Computed values

According to DFT-PBEsol, In3ScO6 (R3) (-1.5% biaxial strain parallel to (0001)) has a cell volume per atom of 12.3 Å3/atom.
According to DFT (LDA), beta-SiC ([001] axis strained uniaxially by -2.4%) has a cell volume per atom of 10.0 Å3/atom. In experiments on unstrained SiC (F-43m), the volume is 10.35 Å³/atom (diffraction).
According to DFT-PBE, ordered Hf0.5Ti0.5O2 (Pc) ([010] axis strained uniaxially by +2.4%) has a cell volume per atom of 11.1 Å3/atom.
According to DFT (LDA), B2 CoAl (Pm-3m) has a cell volume per atom of 11.0 Å3/atom.
At the DFT-r2SCAN level, LaSb2As3 (P-6m2) shows a cell volume per atom of 26.5 Å3/atom.
According to DFT-PBE, MnAl (Pm-3m) (remark: not the ground state) has a cell volume per atom of 13.2 Å3/atom.
At the rev-vdW-DF2 level, GeSb2Te4 (R3m) shows a cell volume per atom of 31.2 Å3/atom.
According to DFT-r2SCAN, YScB2O6 (R-3) (+2% biaxial strain parallel to (0001)) has a cell volume per atom of 11.1 Å3/atom.
According to MACE-MPA-0 (machine-learned potential), cubic CsHgCl3 (Pm-3m) ([110] axis strained uniaxially by +0.75%) has a cell volume per atom of 31.7 Å3/atom. As measured, unstrained CsHgCl3 (Pm-3m) has a volume of 32.20 Å³/atom (diffraction).
At the MACE-MPA-0 (machine-learned potential) level, Ba2ScTaO6 (P4/mmm) shows a cell volume per atom of 14.5 Å3/atom.
According to PET-OMat-S+D3(BJ) (machine-learned potential), ordered Ge2.5Si0.5N4 (R-3m) (+3% biaxial strain parallel to (0001)) has a cell volume per atom of 10.2 Å3/atom.
At the DFT (LDA) level, GaScAlN3 (Imm2) shows a cell volume per atom of 9.5 Å3/atom.
According to PBE+D3(BJ), ordered GaTe0.25Se0.625S0.125 (Pm) has a cell volume per atom of 25.7 Å3/atom.
At the SevenNet-0 (machine-learned potential) level, Li2CoNiO4 (P-3m1) shows a cell volume per atom of 8.8 Å3/atom.
According to revPBE, PbAlS2F (P4/mmm) has a cell volume per atom of 18.3 Å3/atom.
At the DFT-PBE level, Ge2SiN4 (R3m) shows a cell volume per atom of 9.7 Å3/atom.
According to DFT-PBEsol, TiCoTe4 (P2/m) has a cell volume per atom of 24.0 Å3/atom.
According to DFT-PBEsol, Co8Ge3Si (Pmm2) has a cell volume per atom of 10.9 Å3/atom.
According to DFT-PBE, SnGe7 (R3) (+3.6% biaxial strain in the (0001) plane) has a cell volume per atom of 24.1 Å3/atom.
According to DFT-r2SCAN, MoZr2TiSi8 (Amm2) has a cell volume per atom of 15.4 Å3/atom.
According to DFT-PBE, InGa3Al2N6 (Cm) (-1.5% biaxial strain in the (001) plane) has a cell volume per atom of 11.8 Å3/atom.
At the PET-OMat-S (machine-learned potential) level, RbCuMnN2 (P-4m2) (at 1.5 GPa) shows a cell volume per atom of 16.2 Å3/atom.
According to DFT-PBE, LaScGaN3 (P3m1) has a cell volume per atom of 13.1 Å3/atom.
According to PBE+D3(BJ), As2Se3 (C2/m) (+1% uniaxial strain along [001]) has a cell volume per atom of 23.0 Å3/atom. In the lab, unstrained As2Se3 (C2/m) shows a volume of 23.13 Å³/atom (diffraction).